First-principles data

OsSn2 (space group I4/mcm) | DFT (r2SCAN) | formation energy from the elements 0.18 eV per atom
ReTe2 (space group F-43m) | r2SCAN+rVV10 | formation energy from the elements -0.03 eV per atom
Na3(SH)(SeH)2 (space group Cm) | r2SCAN+rVV10 | formation energy from the elements -0.74 eV per atom
TlSbTe2 (space group R-3m) | DFT (r2SCAN) | formation energy from the elements -0.25 eV per atom
rock-salt CsH | DFT (r2SCAN) | formation energy from the elements -0.26 eV per atom [measured: formation enthalpy -54.18 kJ/mol (298 K)]
D023 HfAl3 | r2SCAN+rVV10 | formation energy from the elements -0.44 eV per atom [measured: formation enthalpy -148 kJ/mol (powder, 300 K, high-temperature direct drop calorimetry)]
BaCu2Ge2 (space group I4/mmm) | DFT-PBE | formation energy from the elements -0.33 eV per atom
Ga5Sn2As7I2 (space group Imm2) | r2SCAN+rVV10 | formation energy from the elements -0.34 eV per atom
SrCaNF (space group R3m) | DFT (r2SCAN) | formation energy from the elements -2.15 eV per atom
MgZnO2 (space group R-3m) | hybrid DFT (HSE06) | formation energy from the elements -2.11 eV per atom
SrPmAlO4 (space group I4mm) | DFT (r2SCAN) | formation energy from the elements -3.45 eV per atom
MgPd2Al2 (space group P-3m1) | DFT (r2SCAN) | formation energy from the elements -0.71 eV per atom
Hf2TiSiO8 (space group I-4) | r2SCAN+rVV10 | formation energy from the elements -3.54 eV per atom
MgInCl3 (space group Pnma) | r2SCAN+rVV10 | formation energy from the elements -1.74 eV per atom
Ba2MgTeO6 (space group Fm-3m) | hybrid DFT (HSE06) | formation energy from the elements -2.33 eV per atom
AgSbSe2 (space group R-3m) | hybrid DFT (HSE06) | formation energy from the elements -0.20 eV per atom [measured: AgSbSe2 (Fm-3m): formation enthalpy -91 kJ/mol, or -0.236 eV/atom (298 K, EMF)]
CeOs4P12 (space group Im-3) | DFT-PBEsol | formation energy from the elements -0.71 eV per atom
YCd3 (space group Pm-3m) | DFT (r2SCAN) | formation energy from the elements -0.28 eV per atom
Co3Cu2Be2Al2 (space group I4mm) | DFT (r2SCAN) | formation energy from the elements -0.28 eV per atom
ZnGeN2 (space group C222) | hybrid DFT (HSE06) | formation energy from the elements -0.23 eV per atom
MgPdAg2 (space group P4/mmm) | DFT-PBEsol | formation energy from the elements -0.35 eV per atom
LiGaH4 (space group I-42m) | DFT-PBEsol | formation energy from the elements -0.10 eV per atom
TiIn3 (space group I4/mmm) | DFT (r2SCAN) | formation energy from the elements -0.13 eV per atom
ScO(OH)·H2O (space group P21) | r2SCAN+D4 | formation energy from the elements -2.07 eV per atom [measured: Sc(OH)3 (Im-3): formation enthalpy -1363.6 kJ/mol (298 K)]